Crystal, Symmetry, Case, Theory, Remark, net magnetic moment μ [μB per atom], observed
beta-Co, -, -, LAK, -, 1.89, "saturation moment per atom 1.7 μB (fcc, bulk phase value)"
Fe₅Co₃PtNi, #38, +1% biaxial strain parallel to (001), DFT (PBE), -, 1.89, -
MnGe₄Se₂Te₃, #107, -, DFT-LDA, -, 0.49, -
CsFeZn₃F₉, #188, -, r2SCAN meta-GGA, -, 0.29, -
Cs2MoCl6, Fm-3m, -, DFT (PBEsol), -, 0.22, -
MoReTe₄, #187, -, DFT (PBE), -, 0.00, -
PtNi₂, #12, -, DFT (PBEsol), -, 0.60, -
Heusler FeCo₂Si, -, +0.5% biaxial strain parallel to (001), DFT (PBE), -, 1.36, "unstrained FeCo2Si (L2_1, Fm-3m): saturation moment per atom 1.5 μB (ordered bulk samples)"
MoCo2, Fd-3m, -, DFT (PBEsol), -, 0.40, -
MoCrSi2, P21, -2.4% biaxial strain in the (001) plane, DFT (PBEsol), doubtful, 0.00, -
MnFeCo₆, #123, -, DFT (PBE), doubtful, 1.67, -
Bi2RuFeO6, R3, -, r2SCAN meta-GGA, -, 0.41, -
Fe3GaN, Pm-3m, -, WC, -, 0.85, -
K2LiCrF6, Fm-3m, -, PBE+U, -, 0.30, -
cubic LaFeO₃, -, -, DFT (PBE), -, 0.63, "LaFeO3 (orthorhombic perovskite, Pnma): saturation moment per atom 0.0088 μB (single crystal, in a saturating field, weak ferromagnetic moment of canted antiferromagnet, bulk)"
C14 ScFe2, P63/mmc, -2% biaxial strain in the (10-10) plane, DFT (PBE), -, 0.75, "unstrained ScFe2 (P63/mmc): net moment 0.967 μB/atom (at 4.2 K, by magnetometry)"
Fe3Co2Pd5, C2/m, +1.6% biaxial strain in the (100) plane, DFT-LDA, -, 1.45, -
Heusler MnPd₂Ge, -, -, r2SCAN meta-GGA, -, 1.08, saturation moment per atom 0.8 μB
WReS₄, #187, -, rev-vdW-DF2, -, 0.08, -
Fe₆SnGe₂Si₃, #156, -, r2SCAN meta-GGA, -, 0.89, -
TiVO₄, #119, -, PBEsol+U, -, 0.17, -
EuGeP₂, #156, -, r2SCAN meta-GGA, -, 1.70, -
β-Fe2PO5, I41/amd, +1.6% uniaxial strain along [001], r2SCAN meta-GGA, -, 0.00, -
ordered Ba₀.₅Sr₀.₅Ni₂, #62, -, DFT (PBE), -, 0.00, -
Li₂Co₃Ni₃C₂, #115, using the Mg₂Co₃Ni₃C₂ cell parameters, DFT (PBEsol), -, 0.13, -
RhPtCu₂, #123, -, DFT (PBE), -, 0.12, -
Fe₄Ni, #166, -, DFT (PBEsol), -, 2.21, Fe0.8Ni0.2 (alloy): saturation moment per atom 2.22 μB
Sr₂RuNbO₆, #87, "-1.5% biaxial strain in (001), no Poisson relaxation", rSCAN, -, 0.10, -
NiCu, Pm-3m, -, RPBE, -, 0.09, -
Co2Ag3Cu, P2/m, at 1.5 GPa, DFT (PBEsol), -, 0.56, -
ScVSe₂Te₂, #187, +1% biaxial strain parallel to (0001), PBE+D3(BJ), -, 0.15, -
MnZnS₂, #8, -1% biaxial strain parallel to (010), HSE06 hybrid DFT, -, 0.00, -